CdSiP₂ chalcopyrite, +1.5% biaxial strain in the (001) plane
functional: r²SCAN
mean electron effective mass: 0.35 electron masses

Ta₂PtTe₆ (space group C2/m, No. 12)
functional: r²SCAN+D3(BJ)
lattice constant a: 17.23 Å
lattice constant b: 3.640 Å
lattice constant c: 8.078 Å
density: 9.006 g/cm³
mean distance to the nearest neighbour: 2.721 Å
β of the conventional cell: 105.8 °

Zn₂Cd₃MgSe₆ (space group Cm, No. 8), -1.5% biaxial strain in the (001) plane, other dimensions held
functional: r²SCAN
mean electron effective mass: 0.13 electron masses

Be₃MgSe₄ (space group P4̄3m, No. 215), -3% biaxial strain in the (001) plane
functional: PET-OMat-S (machine-learned potential)
energy relative to the unstrained cell: 11.94 meV/atom
mean in-plane stress, positive in tension: -3.362 GPa

Cd4GeSiO8 (space group P2/m), on the lattice of Cd4SnSiO8
functional: LAK
mean electron effective mass: 0.19 electron masses

CsCl-type SrO, at 20 GPa
functional: HSE
lattice constant a: 2.962 Å
density: 6.623 g/cm³
mean distance to the nearest neighbour: 2.565 Å
shortest distance from Sr to its first shell of neighbours: 2.565 Å
longest distance from Sr to its first shell of neighbours: 2.565 Å
change in volume: -13.46 %
experiment: SrO (cubic, Fm-3m) at ambient pressure: density = 4.99 g/cm³ (single crystal, 300 K)

MnNi6Cu (space group P4/mmm)
functional: GGA-PBEsol
density of states within about 0.2 eV of the Fermi level: 1.299 states/eV per atom
spin polarisation near the Fermi level: -18.52 %
shear modulus (Hill average): 98.77 GPa
Young's modulus (Hill average): 254.6 GPa
elastic constant C11: 276.5 GPa
elastic constant C12: 170.7 GPa

AlGa4NP4 (space group P1), -0.8% biaxial strain in the (001) plane
functional: r²SCAN
remark: doubtful
mean electron effective mass: 0.35 electron masses

SrWNiAs2 (space group I-4m2)
functional: MACE-MPA-0 (machine-learned potential)
volume: 20.3 Å³ per atom

Co2PtIr2Al3 (space group Pmm2)
functional: r²SCAN
net magnetic moment: 0.23 μB per atom

K2SrTa2O7 (space group I4/mmm), -1% uniaxial strain along [110]
functional: GGA-PBEsol
calculated band gap: 2.09 eV
experiment: unstrained K2SrTa2O7 (I4/mmm): band gap = 3.8 eV (powder, diffuse reflectance)

PtS₂ (space group P6₃mc, No. 186), on the lattice of PbS2
functional: r²SCAN+rVV10
mean electron effective mass: 0.41 electron masses

In2Bi (space group Fm-3m)
functional: r²SCAN
density: 7.019 g/cm³
mean distance to the nearest neighbour: 3.230 Å
lattice constant a: 7.460 Å
mean distance from the Bi site to its 8 nearest neighbours: 3.230 Å

Mo₂SnS₃Se₃ (space group P3m1, No. 156)
functional: DFT-LDA
remark: doubtful: it includes the strain energy of another functional's geometry
formation energy: -0.57 eV per atom

KF (space group Fm3̄m, No. 225)
functional: LDA (VWN)
remark: doubtful
hole mass (harmonic mean over directions): 2.537 m_e

C₁₄H₁₆Cl₂N₂O₆ (space group P1̄, No. 2), at 0.5 GPa
functional: r²SCAN+rVV10
volume: 8.9 Å³ per atom
experiment: C14H16Cl2N2O6 (P-1) at ambient pressure: volume = 9.91 Å³/atom (180 K, diffraction)